Crystal	Symmetry	Case	expt.	Method	Remark	Result
Mg2GeO4	Fd-3m, no. 227	+3% uniaxial deformation along [001], cell otherwise fixed	unstrained Mg2GeO4 (Fd-3m): highest zone-centre phonon 777 cm⁻¹ (powder, Raman)	r2SCAN	without LO-TO splitting	highest phonon wavenumber at q = 0 (without LO–TO splitting) 744 cm⁻¹
WCdS4	I41/a, no. 88	-	-	r2SCAN	-	volume per atom 27.1 Å³ per atom
Cd4SSe2Te	P4mm, no. 99	-	-	rMS-RPBEl	-	DOS within ~0.2 eV of EF 0.128 states/eV per atom
WC-type NbN	-	-	-	SevenNet-l3i5 (machine-learned potential)	-	lowest zone-centre optic mode frequency (negative when imaginary) 434.0 cm⁻¹
Cd5S2Te3	Imm2, no. 44	-	-	PBEsol	-	E_form -0.46 eV atom⁻¹
Zn3Hg3Mg2Se8	P3m1, no. 156	-	-	r2SCAN	-	E_form -0.75 eV atom⁻¹
ZrVS3Te	P3m1, no. 156	-	-	r²SCAN+D3(BJ)	without LO-TO splitting	highest phonon wavenumber at q = 0 (without LO–TO splitting) 359 cm⁻¹
Sc4HgAs4S	R3m, no. 160	-	-	PBEsol	-	lowest zone-centre optic mode frequency (negative when imaginary) 11.58 cm⁻¹